crystal; symmetry; case; experiment; method; remark; result
WTiO4; Cmmm, #65; -; -; PW91; -; density of states within about 0.2 eV of the Fermi energy 0.625 states/eV per atom
ordered AlP0.25As0.5Sb0.25; Pmm2, #25; +2.4% uniaxial deformation along [100]; -; GGA-PBEsol; -; lowest q = 0 optical phonon frequency ν_opt (minus sign if imaginary) 66.95 cm-1
YSc2AlN4; I4/mmm, #139; -; -; SevenNet-l3i5 (machine-learned potential); without LO-TO splitting; highest Γ-point phonon frequency 557 cm-1
Zr3Ga2; P4/mbm; +4.5% shear strain between [100] and [001]; -; r2SCAN meta-GGA; -; "average distance from each atom to its closest neighbor 2.697 Å; shortest Zr nearest-neighbour distance 2.743 Å; longest Zr bond length in the first coordination shell 3.707 Å"
CaCu5-type ThNi5; -; -; -; optB86b-vdW; -; "density of states within about 0.2 eV of the Fermi energy 1.096 states/eV per atom; near-EF spin polarization -21.06 %; maximum site-projected spin moment 0.220 μ_B"
ordered In0.25Ga0.75Se0.625S0.375; P3m1, #156; -0.8% uniaxial deformation along [11-20]; -; PBE+D3(BJ); -; calculated E_gap 0.83 eV
HfZr3TiN5; Cm; +2.4% uniaxial strain along [001]; -; r2SCAN meta-GGA; -; average volume per atom 11.6 Å³ per atom
tetragonal rubidium dihydrogen phosphate; -; -; formation enthalpy = -1569.7 kJ/mol (298 K); PBE+D3(BJ); doubtful: it includes the strain energy of another functional's geometry; enthalpy of formation -1.90 eV per atom
ordered CdS0.5Se0.5; R-3m, #166; -; -; GGA-PBE; doubtful; density of states within about 0.2 eV of the Fermi energy 0.107 states/eV per atom
Pb2NbSnO6; P4/mmm, #123; -; -; GGA-PBEsol; -; average volume per atom 13.5 Å³ per atom
Ni3Cu3Sn2; Pm; at 9 GPa; -; GGA-PBE; -; "longest Ni bond length in the first coordination shell 2.805 Å; ΔV/V0 -5.568 %"
AlB7N8; Imm2, #44; under 4 GPa pressure; -; GFN1-xTB (tight binding); -; average volume per atom 8.8 Å³ per atom
Mn3GaN (manganese gallium nitride); Pm-3m, #221; +0.5% equibiaxial strain in (001); -; MACE-MPA-0 (machine-learned potential); -; "E_strained − E_unstrained 0.427 meV/atom; average in-plane normal stress (+ tensile, − compressive) 1.236 GPa"
CsLiBi2O6; R32; -; -; revTPSS; doubtful: it includes the strain energy of another functional's geometry; enthalpy of formation -1.00 eV per atom
ordered K0.5Li0.5NbSe2; P-3m1, #164; +3% uniaxial deformation along [11-20]; -; GGA-PBEsol; -; "E_strained − E_unstrained 6.099 meV/atom; uniaxial normal stress (compression negative) 3.196 GPa"
B2 MnNi; Pm-3m, #221; +2.4% equibiaxial strain in (110); -; PBE+rVV10L; not the ground state; "density of states within about 0.4 eV of the Fermi energy 0.830 states/eV per atom; maximum site-projected spin moment 3.472 μ_B"
ScGe2TaO6; Fm-3m, #225; -; -; DFT-LDA; doubtful; hole effective mass (harmonic mean over directions) 1.534 m₀
ordered Ge0.75Si0.25; P3m1, #156; -0.75% equibiaxial strain in (0001); -; PET-OMat-S (machine-learned potential); -; "E_strained − E_unstrained 1.313 meV/atom; average in-plane normal stress (+ tensile, − compressive) -1.245 GPa"
BaMg14Ga; Amm2; +1% biaxial strain in the (010) plane; -; DFT-LDA; -; "cell parameter a 10.27 Å; cell parameter along the b axis 6.248 Å; c-axis lattice parameter 11.70 Å; theoretical density 2.421 g/cm³; average distance from each atom to its closest neighbor 3.031 Å; shortest Mg nearest-neighbour distance 2.807 Å"
TaNb5As2P4; Imm2, #44; -; -; SevenNet-0 (machine-learned potential); -; lowest q = 0 optical phonon frequency ν_opt (minus sign if imaginary) 43.52 cm-1
IrNiCu2Al4; Pmmm, #47; -; -; PET-OMat-S (machine-learned potential); -; "G_VRH 51.42 GPa; polycrystalline Young's modulus (Hill) 138.3 GPa"
GeSb2Te4 (GST124); -; nanosheet, lattice parameters set to SnSb2Te4 values; -; HSE03; -; ionization potential 5.14 eV
hcp Ir; P63/mmc; -; Ir (fcc, Fm-3m): density = 22.5 g/cm³ (293 K); GGA-PBE; -; "cell parameter a 2.748 Å; c-axis lattice parameter 4.445 Å; theoretical density 21.96 g/cm³; average distance from each atom to its closest neighbor 2.731 Å; shortest Ir nearest-neighbour distance 2.731 Å; longest Ir bond length in the first coordination shell 2.748 Å"
CsCl-type TiCu; -; -; -; revPBE; doubtful; "density of states within about 0.2 eV of the Fermi energy 0.771 states/eV per atom; near-EF spin polarization -4.90 %"
Ge; Ia-3; -; Ge (Fd-3m): volume = 22.64 Å³/atom (298 K, diffraction); rev-vdW-DF2; -; average volume per atom 22.0 Å³ per atom
GeSiC2; P-6m2; +1% uniaxial strain along [0001]; -; PBEsol+D3(BJ)-ATM; without LO-TO splitting; highest Γ-point phonon frequency 937 cm-1
ordered Ga0.5Al0.5Sb; R3m, #160; -2% equibiaxial strain in (0001); -; DFT-LDA; -; calculated lowest direct bandgap 0.547 eV
Sb2Te3 (antimony telluride); R-3m, #166; -; -; MACE-MPA-0+D3(BJ) (machine-learned potential); -; lowest q = 0 optical phonon frequency ν_opt (minus sign if imaginary) 55.86 cm-1
ZrSSe; -; nanosheet; -; HSE06 hybrid DFT; -; calculated E_gap 1.32 eV
LuScSi2O7; C2, #5; -; -; PET-OMAD-S (machine-learned potential); -; average volume per atom 12.0 Å³ per atom
LuScAl2O6; Fm-3m, #225; -; -; MACE-MPA-0 (machine-learned potential); -; average volume per atom 9.7 Å³ per atom
double perovskite strontium magnesium tungstate; I4/m, #87; under 10 GPa pressure; -; GGA-PBE; -; average volume per atom 11.9 Å³ per atom